First-principles data

HSE06 run on Y2SeS in R3m, rhombohedral finished: E_form = -2.12 eV atom⁻¹
r2SCAN run on MnLaSbO6 in P312, trigonal finished: electron effective mass = 1.33 m₀
PET-OMAD-S+D3(BJ) (machine-learned potential) run on BiMgLi in P63mc, hexagonal (remark: without LO-TO splitting) finished: highest-frequency Γ mode without LO–TO splitting = 261 1/cm
PBEsol run on Mn2BaSb2 in I4/mmm, tetragonal, uniaxial [100] strain of +2% (remark: not the ground state) finished: c = 12.38 Å, crystal density = 6.563 g/cc, avg. NN distance r_NN = 2.834 Å, minimum first-shell coordination distance d_min of Sb = 2.646 Å, maximum first-shell Sb–neighbour separation r_max = 2.653 Å, strain averaged over the two transverse directions = -0.731 % [observed: unstrained Mn2BaSb2 (tetragonal ThCr2Si2-type, I4/mmm): c = 14.28 Å (single crystal, 6 K, single-crystal neutron diffraction)]
DD-RSH-CAM run on trifluorophosphine in Ama2, orthorhombic, at 1 GPa finished: computed minimum vertical band gap = 10.93 eV
PET-OMAD-S (machine-learned potential) run on Cu2AgAu3 in P4/mmm, tetragonal finished: Voigt–Reuss–Hill shear modulus = 37.20 GPa, aggregate Young's modulus Y (VRH) = 102.9 GPa, C11 = 196.7 GPa, C12 = 114.9 GPa, C13 = 132.6 GPa, C33 = 164.7 GPa
PBEsol run on CV2 in P-3m1, trigonal finished: ab-plane electron-phonon resistivity at 300 K = 29.45 μΩ cm, c-axis resistivity due to electron-phonon scattering at 300 K = 26.16 μΩ cm, electron-phonon coupling strength λ = 0.160, average distance an electron travels between collisions at 300 K = 9.232 nm
r2SCAN run on MoNi6Zn in P4/mmm, on the lattice of MoPd6Zn (remark: doubtful: the average over energy may be far from the value at the Fermi level itself, and can even change the other way) finished: electronic density of states near the Fermi level (within about 0.2 eV) = 0.669 states/eV per atom